{"compound": "RuNO2F6", "space_group": "Cmmm", "system": "at 1.5 GPa", "method": "SevenNet-0+D3(BJ) (machine-learned potential)", "volume [Å³ per atom]": 13.0}
{"compound": "Au3In2As5", "space_group": "R3m, rhombohedral", "method": "r2SCAN meta-GGA", "volume [Å³ per atom]": 25.7}
{"compound": "Ti2HgZnO6", "space_group": "R3, rhombohedral", "method": "DFT (PBEsol)", "volume [Å³ per atom]": 11.1}
{"compound": "BaGeSb", "space_group": "P-6m2, hexagonal", "method": "PBEsol+D3(BJ)", "volume [Å³ per atom]": 30.1}
{"compound": "Zn7S3Te4", "space_group": "Imm2, orthorhombic", "method": "r2SCAN meta-GGA", "volume [Å³ per atom]": 24.4}
{"compound": "InPt2Ba", "space_group": "R-3m, rhombohedral", "method": "r2SCAN meta-GGA", "volume [Å³ per atom]": 25.9}
{"compound": "In6P4SbAs", "space_group": "Cm, monoclinic", "method": "r2SCAN meta-GGA", "volume [Å³ per atom]": 27.7}
{"compound": "CaPbCl4", "space_group": "P4/mmm", "method": "r2SCAN meta-GGA", "volume [Å³ per atom]": 26.9}
{"compound": "SrCaSe4", "space_group": "P2/c", "method": "r2SCAN+D4", "volume [Å³ per atom]": 28.3}
{"compound": "wolframite-type nickel tungstate", "system": "ε_biax = +1.5% in the (100) plane", "lab value": "unstrained NiWO4 (P2/c): volume 10.65 Å³/atom (diffraction)", "method": "vdW-DF2", "remark": "not the ground state", "volume [Å³ per atom]": 11.7}
{"compound": "Ag3Zr2Ge", "space_group": "Pmm2, orthorhombic", "method": "HSE12s", "volume [Å³ per atom]": 18.6}
{"compound": "NbAs2 (niobium diarsenide)", "space_group": "C2/m, monoclinic", "system": "ε_biax = +0.5% in the (001) plane", "lab value": "unstrained NbAs2 (C2/m): volume 18.01 Å³/atom (295 K, diffraction)", "method": "PET-OMat-S+D3(BJ) (machine-learned potential)", "volume [Å³ per atom]": 17.9}
{"compound": "Ba2Cs2AsSb", "space_group": "P4mm, tetragonal", "system": "1 GPa", "method": "DFT-LDA", "volume [Å³ per atom]": 42.0}
{"compound": "ordered Sn0.5Si0.125Ge0.375", "space_group": "P3m1, trigonal", "method": "HSE06 hybrid DFT", "volume [Å³ per atom]": 28.3}
{"compound": "YPt2Ag3", "space_group": "Imm2", "method": "r2SCAN meta-GGA", "volume [Å³ per atom]": 18.5}
{"compound": "ZnTa2O6 (zinc tantalate)", "space_group": "Imm2, orthorhombic", "lab value": "ZnTa2O6 (Pbcn): volume 11.32 Å³/atom (diffraction)", "method": "r2SCAN+rVV10", "volume [Å³ per atom]": 12.0}